Computed values

| formula | symmetry | case | functional | remark | result | lab value |
|---|---|---|---|---|---|---|
| InSb | - | uniaxial [001] strain of +2% | PBE+D3(BJ) | - | V/N 35.2 Å³/atom | unstrained InSb (F-43m): volume 33.98 Å³/atom (diffraction) |
| Sc$_{2}$O$_{2}$Se | I4/mmm | - | HSE06 hybrid DFT | - | calculated band gap 1.91 eV | - |
| Ru$_{2}$Pt | C2/m | +6.75% shear deformation between [001] and [010] | r2SCAN meta-GGA | - | nearest-neighbor distance averaged over all atoms 2.593 Å; shortest bond length from Pt to its first coordination sphere 2.661 Å; distance from platinum to the furthest atom in its first coordination sphere 2.895 Å | - |
| Sn$_{2}$HgSeTe$_{2}$ | P$\bar{3}$m1 | (0001)-plane biaxial strain: -1% | DFT (PBE) | - | V/N 29.6 Å³/atom | - |
| Fe$_{4}$N | Pm$\bar{3}$m | - | r2SCAN meta-GGA | doubtful: it includes the strain energy of another functional's geometry | ΔE$_{f}$ -0.02 eV per atom | formation enthalpy -10.67 kJ/mol (298 K) |
| Sn$_{2}$AsF | Pmn2$_{1}$ | - | DFT-LDA | doubtful: the gap is so narrow that the bands may be inverted | electron effective mass m* 0.18 m_e | - |
| Ti$_{2}$P$_{2}$As$_{3}$I$_{3}$ | Cm | uniaxial [010] strain of +3% | DFT (PBE) | - | density of electronic states g(E) within roughly 0.2 eV on either side of the Fermi level 0.485 states/eV per atom | - |
| ZrTa$_{4}$W$_{3}$C$_{8}$ | R3m | (0001)-plane biaxial strain: -1.6% | DFT (PBEsol) | - | density of electronic states g(E) within roughly 0.4 eV on either side of the Fermi level 0.367 states/eV per atom; average in-plane stress (tensile positive) -9.374 GPa | - |